| formula | space group | system | measured | method | cell volume per atom [Å^3/atom] |
|---|---|---|---|---|---|
| hexagonal CuSe | - | - | volume 19.31 Å³/atom (diffraction) | PBE+D3(BJ) | 19.7 |
| AgAlTe₂ | R-3m | - | AgAlTe2 (I-42d): volume 29.31 Å³/atom (diffraction) | SevenNet-l3i5 (machine-learned potential) | 25.3 |
| LaGeAlTiO₆ | F-43m | - | - | MACE-MPA-0 (machine-learned potential) | 11.3 |
| chalcopyrite AgGaSe₂ | - | uniaxially strained by +1.6% along [100] | unstrained AgGaSe2 (I-42d): volume 24.26 Å³/atom (diffraction) | PET-OMat-S (machine-learned potential) | 25.9 |
| HfNbSi2 | R-3m | - | - | PET-OMat-S (machine-learned potential) | 18.1 |
| Ni₂Cu₅ | R-3m | -1.2% isotropic strain within the (0001) plane | - | MEAM (force field) | 11.3 |
| SrPbSn2O6 | P4/mmm | - | - | LAK | 13.8 |
| Ba₂AuSbS₄ | Pmmm | pressure: 0.5 GPa | - | PET-OMat-S (machine-learned potential) | 29.3 |
| Ge₂SiN₄ | Imma | - | - | PBE | 9.6 |
| rutile WO2 | P42/mnm | -1.2% biaxial strain in the (001) plane | unstrained WO2 (P21/c): volume 11.09 Å³/atom (diffraction) | LDA | 10.6 |
| Pd₂CuAl | P-6m2 | pressure: 4 GPa | - | PET-MAD-S 1.6 (machine-learned potential) | 13.7 |
| PbCdTe₂ | R-3m | -0.75% isotropic strain within the (0001) plane | - | PBEsol | 29.9 |
| FeCoPt | Imm2 | uniaxially strained by -1% along [010] | - | EAM (force field) | 12.1 |
| MnFe₂Ni₉ | P4/mmm | -0.5% isotropic strain within the (001) plane | - | PBEsol | 10.6 |
| Ag₃Sb | P-6m2 | +2% isotropic strain within the (0001) plane | unstrained Ag3Sb (Pmm2): volume 18.69 Å³/atom (diffraction) | vdW-DF2 | 24.0 |
| BaSrTa₂O₆ | Fm-3m | - | - | PBEsol | 13.3 |